Simulation summary

With r2SCAN, we obtain for LaScHfO<sub>5</sub> [I4/mmm, no. 139] a mean atomic volume of 16.2 A^3/atom.
With r2SCAN, we obtain for TiAsPSe<sub>6</sub> [R3, no. 146] a theoretical smallest direct gap of 1.52 eV and a theoretical electronic band gap E<sub>g</sub> with SOC included of 1.38 eV.
Calculations on Be<sub>6</sub>P<sub>3</sub>N [Ia-3, no. 206] with diffusion Monte Carlo on cohesion (with LDA's fixed nodes) yield a DMC cohesive energy of 3.81 eV per atom.
With the RPA on formation and cohesion (on r2SCAN's orbitals), we obtain for Pd7In5 [C2/m] (remark: from fcc In) a formation energy E<sub>f</sub> at the RPA level of -0.59 eV per atom.
With r2SCAN, we obtain for Sc2Si [R-3] (remark: the magnetic order is undecided) a net magnetic moment μ of 0.09 μB per atom.
Calculations on Pt<sub>2</sub>Au<sub>2</sub>IrO<sub>5</sub> [P4<sub>2</sub>/mmc, no. 131] with r2SCAN yield a density ρ of 13.10 g/cc, a ΔE vs. competing phases of 392 meV per atom, a cohesive energy E<sub>c</sub> of 4.14 eV per atom and a total density of states (TDOS) at E<sub>F</sub> of 0.46 per eV per atom.
Calculations on Ni<sub>3</sub>Pd<sub>5</sub>Cu<sub>4</sub> [P4/mmm, no. 123] with r2SCAN yield a formation energy of -0.06 eV per atom.
With r2SCAN+rVV10, we obtain for Zn<sub>3</sub>SnSe<sub>5</sub> [P3m1, no. 156] a net magnetic moment μ of 0.00 μB per atom.
Calculations on MgFe<sub>4</sub>O<sub>5</sub> [P-1, no. 2] with r2SCAN+U yield an elastic shear modulus of 66 GPa and an elastic modulus of 174 GPa.
Calculations on a (21-31)-oriented Fe<sub>8</sub>Al surface [R-3, no. 148] with r2SCAN yield a surface energy σ of 2.50 J m⁻².
Calculations on RuIrTaSe<sub>6</sub> [Pmn2<sub>1</sub>, no. 31] with r2SCAN+rVV10 yield a density ρ of 8.19 g/cc, a ΔE vs. competing phases of 89 meV per atom, a cohesive energy E<sub>c</sub> of 4.91 eV per atom and a total density of states (TDOS) at E<sub>F</sub> of 0.37 per eV per atom.
Calculations on hexagonal Be<sub>3</sub>N<sub>2</sub> with r2SCAN+rVV10 yield a theoretical smallest direct gap of 5.42 eV. In the lab, Be3N2 (Ia-3) shows a band gap of 3.8 eV (film, ellipsometry).
With HSE06, we obtain for Be<sub>6</sub>SiC<sub>4</sub> [P-4m2, no. 115] a theoretical smallest direct gap of 1.38 eV.
With r2SCAN, we obtain for KVTe<sub>2</sub> [Cmcm, no. 63] a density ρ of 4.83 g/cc, a ΔE vs. competing phases of 2 meV per atom, a cohesive energy E<sub>c</sub> of 3.34 eV per atom and a total density of states (TDOS) at E<sub>F</sub> of 0.25 per eV per atom.
Calculations on ScIrZnGa [Pmn2<sub>1</sub>, no. 31] with r2SCAN yield a bulk modulus K of 140 GPa.
Calculations on GeV<sub>2</sub>S<sub>5</sub> [P2<sub>1</sub>/m, no. 11] with r2SCAN+rVV10 yield a density ρ of 3.59 g/cc, a ΔE vs. competing phases of 19 meV per atom and a cohesive energy E<sub>c</sub> of 4.58 eV per atom.